compound & symmetry & method & remark & V/N [Å3/atom] & experiment \\
\hline
monoclinic Na$_5$HCl$_4$ & C2/m, No. 12 & PBEsol & - & 20.7 & - \\
monoclinic BiSbSe$_2$Cl$_2$ & Pm, No. 6 & HSE06+D3(BJ) & - & 27.9 & - \\
orthorhombic AgInSnSe$_4$ & Imma, No. 74 & HSE06 & - & 26.1 & - \\
cubic PbZrF$_6$ & Fm$\bar{3}$m, No. 225 & PBEsol & - & 22.1 & - \\
Hg3Se2Te & P31m & MACE-MPA-0 (machine-learned potential) & - & 33.0 & - \\
rock-salt CaTe & Fm-3m & r2SCAN & - & 32.6 & volume = 31.93 Å³/atom (diffraction) \\
tetragonal CoPtNi$_2$ & P4mm, No. 99 & EAM (force field) & - & 11.7 & - \\
rhombohedral AgIn$_{12}$Bi$_6$ & R$\bar{3}$, No. 148 & SevenNet-0 (machine-learned potential) & doubtful: it relaxed to a cell whose proportions differ from the given one's by over 8% & 29.7 & - \\
trigonal Zn$_3$RuOs$_2$F$_{18}$ & P3, No. 143 & PBEsol & - & 13.0 & - \\
ThCu2P2 & P-3m1 & PBEsol & - & 17.5 & volume = 18.18 Å³/atom (diffraction) \\
SrCaRu2Pb4O12 & P-1 & r2SCAN & - & 14.2 & - \\
triclinic Hf$_3$Zr$_3$RuS & P1, No. 1 & PET-OMat-S (machine-learned potential) & - & 20.7 & - \\
tetragonal In$_4$SbTe$_3$ & I4/mmm, No. 139 & r2SCAN & - & 29.6 & - \\
tetragonal Pd$_4$Pt$_5$ & I4/mmm, No. 139 & PBEsol & - & 14.8 & - \\
orthorhombic RuFeSi & Cmcm, No. 63 & PBEsol & - & 12.0 & - \\
cubic Cs$_2$NaUCl$_6$ & Fm$\bar{3}$m, No. 225 & PET-OMat-S+D3(BJ) (machine-learned potential) & - & 32.4 & - \\